{"compound": "ZrSiO4", "space_group": "I41/amd, no. 141", "method": "PBE0", "average volume per atom [A^3/atom]": 10.9, "experimental value": "volume 10.94 Å³/atom (diffraction)"}
{"compound": "CdMn5Al4As4Se6", "space_group": "Pm, no. 6", "method": "HSE06", "computed energy gap [eV]": 2.44}
{"compound": "In8(BH4)I7", "space_group": "F-43m", "method": "r²SCAN+rVV10", "formation energy per atom [eV/atom]": -0.31}
{"compound": "BaMgAg4(110) surface", "space_group": "Cmmm, no. 65", "method": "r²SCAN", "specific surface energy [J/m²]": 0.63}